Calculated properties

W3MoO12 in P4 by r²SCAN → calculated E_gap 1.0 eV
orthorhombic NaCaAsO4 in Pnma, no. 62, +1.5% biaxial strain in the (001) plane by GGA-PBE → a-axis lattice constant 11.78 Å, cell parameter along the b axis 6.828 Å, c 5.245 Å, D_calc 3.180 g/cm³, average distance from each atom to its closest neighbor 1.908 Å, distance from oxygen to the closest atom in its first coordination shell 1.702 Å; vs experimental value: NaCaAsO4 (Pnma): a = 11.486, b = 6.662, c = 5.241 Å (173 K, diffraction, on the paper's own axes)
WMoGe2Si2 in Amm2, +3% biaxial strain in the (001) plane by r²SCAN → a-axis lattice constant 4.754 Å, cell parameter along the b axis 4.760 Å, c 7.911 Å, D_calc 8.928 g/cm³, average distance from each atom to its closest neighbor 2.600 Å, distance from germanium to the closest atom in its first coordination shell 2.580 Å
rhombohedral Na2BiSbO6 in R3, no. 146, +2% biaxial strain in the (0001) plane by HSE06@PBE → calculated Eg (direct) 2.694 eV